First-principles data

With HSE, we obtain for orthorhombic NiLa2Sb (Amm2, #38) a polycrystalline transverse sound velocity of 2.016 km/s and a Debye characteristic temperature from elastic data of 221.4 K.
In the lab, unstrained CaO (Fm-3m) shows a highest zone-centre phonon of 311 cm⁻¹. With r²SCAN, we obtain for rock-salt CaO (Fm-3m, #225) ((110)-plane biaxial strain: +1%) (remark: without LO-TO splitting) a highest phonon wavenumber at q = 0 (without LO–TO splitting) of 288 cm^-1.
With DFT-LDA, we obtain for tetragonal Al2InN3 (I-4m2, #119) a calculated min. direct gap of 1.940 eV.
Calculations on cubic CdInYLa (F-43m, #216) with rev-vdW-DF2 yield a minimum optical phonon frequency ω_min at the Γ point (imaginary modes negative) of 84.99 cm^-1.
Calculations on wurtzite GaN (+2.4% [1-100] uniaxial strain, lateral dimensions fixed) with PET-OMat-S (machine-learned potential) yield an E_strained − E_unstrained of 6.980 meV/atom and a uniaxial stress (tension positive) of 7.719 GPa.
Calculations on cubic AlPtCoMn (F-43m, #216) with GGA-PBEsol yield an atomic volume of 12.9 Å³/atom.
With PET-OMat-S (machine-learned potential), we obtain for trigonal AlNb2TiC2 (P3m1, #156) a stiffness matrix element C44 of 132.0 GPa, a polycrystalline Poisson's ratio ν (Hill average) of 0.226, a longitudinal wave velocity of the polycrystalline aggregate of 7.573 km/s, a polycrystalline transverse sound velocity of 4.505 km/s and a Debye characteristic temperature from elastic data of 625.3 K.
Calculations on trigonal ZnPb3S3Se (P3m1, #156) with LDA+SOC yield a calculated min. direct gap of 1.172 eV.
Calculations on tetragonal AgCsPo (P4/nmm, #129) ((001) in-plane biaxial strain of +3%, no out-of-plane cell relaxation) with r²SCAN yield a calculated min. direct gap of 0.825 eV.
With GGA-PBEsol, we obtain for rhombohedral Sr2NaKBr6 (R3, #146) a Debye characteristic temperature from elastic data of 137.2 K.
With r²SCAN, we obtain for GaAl2N3 (P63mc) a lattice parameter along the a axis of 3.131 Å, a unit-cell edge length c of 15.17 Å, a mass per unit volume of 4.273 g/cm^3 and an average nearest-neighbour interatomic distance of 1.901 Å.
Calculations on CsK2Nb3O9 (P3m1) with LAK yield an electron effective mass of 1.30 m₀.
With PET-MAD-S 1.6 (machine-learned potential), we obtain for tetragonal HfTa2C2Si (I4mm, #107) (keeping the Ta2NbC2Si lattice) (remark: without LO-TO splitting) a highest phonon wavenumber at q = 0 (without LO–TO splitting) of 689 cm^-1.
With optB86b-vdW, we obtain for tetragonal Ta4Zr3HfN4 (I4mm, #107) (remark: doubtful: it includes the strain energy of another functional's geometry) a formation energy per atom of -1.28 eV/atom.
Calculations on rhombohedral VB3 (R-3m, #166) with vdW-DF3-opt2 yield a formation energy per atom of -0.40 eV/atom.
Calculations on orthorhombic SnAg2Te3 (Cmc21, #36) with GGA-PBEsol yield a formation energy per atom of -0.06 eV/atom.
With GGA-PBEsol, we obtain for hexagonal CaRbCO3F (P-6m2, #187) (remark: without LO-TO splitting) a highest phonon wavenumber at q = 0 (without LO–TO splitting) of 1464 cm^-1.
With DFT-LDA, we obtain for VNi5 (P-1) an electronic DOS in a window of about ±0.4 eV centered on the Fermi energy of 1.126 states/eV per atom.
Calculations on orthorhombic AgAu3 (Pmm2, #25) with GGA-PBEsol yield a calculated band-gap energy of 0.00 eV.
Calculations on trigonal AlSrSi2 (P-3m1, #164) with r²SCAN (remark: doubtful) yield an electronic DOS in a window of about ±0.2 eV centered on the Fermi energy of 0.182 states/eV per atom.
Calculations on PNS (I212121) with DD-r2SCANH yield a calculated band-gap energy of 4.34 eV.
Calculations on monoclinic ScCsTe2 (C2/c, #15) with r²SCAN yield an atomic volume of 46.4 Å³/atom.
Calculations on orthorhombic Y4As3Sb (Cmmm, #65) with PET-OMAD-S (machine-learned potential) yield a G_VRH of 43.28 GPa, a Young's modulus E in the Hill approximation of 108.3 GPa, a polycrystalline Poisson's ratio ν (Hill average) of 0.251, a longitudinal wave velocity of the polycrystalline aggregate of 4.716 km/s, a polycrystalline transverse sound velocity of 2.721 km/s and a Debye characteristic temperature from elastic data of 307.9 K.
With WC, we obtain for hexagonal Mo2ZrN3 (P-6m2, #187) an electronic DOS in a window of about ±0.4 eV centered on the Fermi energy of 0.521 states/eV per atom.
Calculations on rhombohedral GeBiTe3 (R-3, #148) (+4.5% [1-100] uniaxial strain, lateral dimensions fixed) with PET-OMat-S+D3(BJ) (machine-learned potential) yield an E_strained − E_unstrained of 10.24 meV/atom and a uniaxial stress (tension positive) of 2.025 GPa.
With HSE06+D3, we obtain for orthorhombic SiH3Br (Cmc21, #36) (at 4 GPa) a d_max from Br to its first coordination shell of 2.239 Å and a ΔV/V_0 of -25.48 %.
Calculations on orthorhombic TiK2Cs2Te4 (C222, #21) with r²SCAN yield a mean clamped-ion dielectric constant of 3.239 and a directionally averaged long-wavelength refractive index of 1.800.
Calculations on Al2MgO4 spinel (Fd-3m, #227) (+2% uniaxial deformation along [110]) with MACE-MPA-0 (machine-learned potential) yield an E_strained − E_unstrained of 3.025 meV/atom and a uniaxial stress (tension positive) of 4.921 GPa.
Calculations on tetragonal Al4GaAs5 (I-4, #82) with r²SCAN (remark: without LO-TO splitting) yield a highest phonon wavenumber at q = 0 (without LO–TO splitting) of 358 cm^-1.
Calculations on LaSi2Al2 (I4/mmm) (on the lattice of LaGa2Al2) with HISS yield an electronic DOS in a window of about ±0.2 eV centered on the Fermi energy of 0.453 states/eV per atom.
Calculations on rhombohedral GaRuSr2 (R3m, #160) (at 4.5 GPa) with r²SCAN yield a ΔV/V_0 of -13.04 %.
Calculations on tetragonal Ru2TbB2 (I4/mmm, #139) with HSEsol yield a calculated band-gap energy of 0.00 eV.